When GeI2 (P-6m2) is measured, the volume is 32.94 Å³/atom (diffraction).
Q: What does LDA give for germanium diiodide (GeI2) [P-3m1]?
A: The volume is 33.3 Å³/atom.

Task: estimate the PET-OMat-S (machine-learned potential) result for Ni5Cu2 [C2/m].
Answer: volume 11.0 Å³/atom

Q: What does GGA-PBEsol give for NiPd5C2 [C2]?
A: The volume is 12.3 Å³/atom.

Task: estimate the GGA-PBEsol result for Li5AgV2S6Se2 [Cm].
Answer: volume 25.9 Å³/atom

Q: What does LDA give for Hg2GePbP4 [I-4]?
A: The volume is 24.0 Å³/atom.

Q: What does rev-vdW-DF2 give for Bi6Te7S [Cm]?
A: The volume is 33.6 Å³/atom.

In experiments on FeCo2Ga (Fm-3m), the volume is 11.80 Å³/atom (diffraction).
Q: What does r²SCAN give for FeCo2Ga [Fm-3m]?
A: The volume is 11.4 Å³/atom.

Task: estimate the r²SCAN+D3(BJ) result for HfZrTi2Sn2S12 [P1].
Answer: volume 21.7 Å³/atom

Task: estimate the LDA result for Cs2SnCl2I2 [I4/mmm].
Answer: volume 38.7 Å³/atom

Task: estimate the HSE06 result for Zn8Se4TeS3 [R3m].
Answer: volume 22.6 Å³/atom

Q: What does SOGGA give for Nb2CN [Imm2]?
A: The volume is 10.9 Å³/atom.

Q: What does EAM (force field) give for Co3PdNi3 [I4mm]?
A: The volume is 11.6 Å³/atom.

Task: estimate the GGA-PBEsol result for Ir3Co [Imm2].
Answer: volume 13.4 Å³/atom

Task: estimate the HSE06 result for PbBrI [P-62m].
Answer: volume 32.5 Å³/atom

Q: What does GGA-PBEsol give for TiNb7 [I4/mmm]?
A: The volume is 17.4 Å³/atom.

Task: estimate the PET-OMat-S (machine-learned potential) result for ScHfN2 [P4/mmm].
Answer: volume 11.5 Å³/atom

Experiment gives YTe (Fm-3m) a volume of 28.57 Å³/atom (diffraction).
Q: What does HSE06 give for rock-salt yttrium monotelluride?
A: The volume is 28.9 Å³/atom.

Q: What does GGA-PBEsol give for Li2V2Os2SnPb [P-4m2]?
A: The volume is 14.9 Å³/atom.

Q: What does MACE-MPA-0 (machine-learned potential) give for Ca3PdZn8 [C2/m]?
A: The volume is 18.8 Å³/atom.

Task: estimate the r²SCAN0 result for BaSr3Cu2Si4O14 [Cm].
Answer: volume 14.0 Å³/atom

Task: estimate the r²SCAN result for Nb4Ir5 [I4/mmm].
Answer: volume 15.8 Å³/atom

Q: What does GGA-PBEsol give for Hf3TiC3N [Amm2]?
A: The volume is 11.5 Å³/atom.

Q: What does GGA-PBEsol give for CsKCd2Sb2 [P-3m1]?
A: The volume is 36.3 Å³/atom.

Q: What does Stillinger-Weber (force field) give for Cd5HgTe6 [P31m]?
A: The volume is 33.9 Å³/atom.

Task: estimate the GGA-PBEsol result for Ti2Nb2C3N [R-3m].
Answer: volume 10.3 Å³/atom

Q: What does r²SCAN give for La2OSe2 [Cmc2_1]?
A: The volume is 25.7 Å³/atom.

Task: estimate the GGA-PBEsol result for Gd2B3C2 [Cmmm].
Answer: volume 12.1 Å³/atom

As measured, Co2N (Pnnm) has a volume of 9.52 Å³/atom (diffraction).
Task: estimate the MACE-MPA-0 (machine-learned potential) result for dicobalt nitride (Co2N) [Pnnm].
Answer: volume 9.1 Å³/atom

When Li3Sb (P63/mmc) is measured, the volume is 19.88 Å³/atom (diffraction).
Q: What does r²SCAN give for hexagonal lithium antimonide [P6_3/mmc]?
A: The volume is 19.6 Å³/atom.

Q: What does PET-OMat-S (machine-learned potential) give for SrRhCoSi2 [I-4m2]?
A: The volume is 17.5 Å³/atom.

Q: What does PET-OMAD-S+D3(BJ) (machine-learned potential) give for CdHg2SeTe2 [Cmc2_1]?
A: The volume is 31.2 Å³/atom.

Task: estimate the Stillinger-Weber (force field) result for Zn3Hg2Se2Te3 [Cm].
Answer: volume 28.2 Å³/atom